DFT results

Within r²SCAN0, chalcopyrite CuAlSe2 is found to have a unit cell dimension a of 5.607 angstrom and a c-axis lattice parameter of 10.993 angstrom. Experimentally, CuAlSe2 (I-42d) has a = 5.61 Å (298 K).

Within SCAN, calcite (CaCO3) is found to have a cell volume per atom of 12.1 Å³/atom. Experimentally, CaCO3 (R-3c) has a volume of 12.25 Å³/atom (297 K, diffraction).

potassium blue bronze (K3Mo10O30) was studied in r2SCAN meta-GGA, where its cohesive energy per atom equals 5.51 eV per atom.

KAg2PS4 (space group I-42m) was studied in B3LYP, where its calculated bandgap energy equals 2.68 eV. In the lab, it shows a band gap of 2.92 eV (powder, optical absorption edge).

Within r²SCAN0, zircon-type YbVO4 is found to have a unit cell dimension a of 7.009 angstrom and a c-axis lattice parameter of 6.206 angstrom. In experiments on it, a = 7.043, c = 6.247 Å (powder).

rock-salt BaO (space group Fm-3m) (on the r2SCAN structure) was studied in r²SCAN with independent particles and r²SCAN's gap, at long wavelengths, where its refr. index equals 2.00 and its optical anisotropy Δn equals 0.000. When it is measured, the refractive index is 1.98 (at 589.3 nm, 293 K).

wurtzstannite Cu2CdGeS4 was studied in revTPSS, where its calculated Eg^dir equals 0.50 eV. When Cu2CdGeS4 (Pmn21) is measured, the band gap is 2.05 eV (orthorhombic wurtzite-like, quoted from earlier experiment).

Within vdW-DF-cx, RhSb3 (space group Im-3) is found to have a bulk modulus B0 of 98 GPa. In experiments on it, the bulk modulus is 95 GPa (skutterudite, powder, 298 K, Birch fit below 10 GPa, B0' fixed at 6, high-pressure XRD).

Within r2SCAN meta-GGA, Re2C (space group P63/mmc) is found to have an E_f of -0.09 eV per atom.

Within HSE06 hybrid DFT, WAl4 (space group Cm) is found to have a net magnetization of 0.00 μB per atom.

K2Mn(SO4)2·2H2O (space group P-1) was studied in revPBE (remark: it relaxed far from the starting structure), where its E_f equals -1.36 eV per atom. When K2Mn(SO4)2(H2O)2 (phase not stated) is measured, the formation enthalpy is -743.7 kcal/mol (298 K).

Within r²SCANh, 2H-MoSe2 (space group P63/mmc) is found to have a unit cell dimension a of 3.305 angstrom and a c-axis lattice parameter of 13.652 angstrom. As measured, MoSe2 (P63/mmc) has a = 3.288, c = 12.92 Å (2H).